Calculated properties

Q: What does DFT-LDA give for rock-salt TiN ((001)-plane biaxial strain: +0.75%) (remark: without LO-TO splitting)?
A: The highest zone-center phonon frequency is 560 cm⁻¹.

Task: estimate the r²SCAN result for MgCl2 in Pnnm (remark: without LO-TO splitting).
Answer: highest zone-center phonon frequency 320 cm⁻¹

Q: What does SevenNet-l3i5 (machine-learned potential) give for cubic AlNiCo₂ in #225 (under 6 GPa) (remark: without LO-TO splitting)?
A: The highest zone-center phonon frequency is 348 cm⁻¹.

Task: estimate the PET-MAD-S 1.6 (machine-learned potential) result for monoclinic W₃HfGe₂Si₆ in #8 (remark: without LO-TO splitting).
Answer: highest zone-center phonon frequency 389 cm⁻¹

Q: What does SevenNet-0 (machine-learned potential) give for tetragonal SnGaFe₆ in #123 (remark: without LO-TO splitting)?
A: The highest zone-center phonon frequency is 239 cm⁻¹.

Task: estimate the MACE-MPA-0 (machine-learned potential) result for cubic AlZnPdLu in #216 (remark: without LO-TO splitting).
Answer: highest zone-center phonon frequency 213 cm⁻¹

Q: What does PET-OMat-S+D3(BJ) (machine-learned potential) give for wurtzite AlSb (remark: without LO-TO splitting)?
A: The highest zone-center phonon frequency is 325 cm⁻¹.
Experimentally, AlSb (F-43m) has a highest zone-centre phonon of 319 cm⁻¹ (infrared reststrahlen reflectivity).

Q: What does PET-OMat-S (machine-learned potential) give for CoPtPdNi in Pmmm (remark: without LO-TO splitting)?
A: The highest zone-center phonon frequency is 227 cm⁻¹.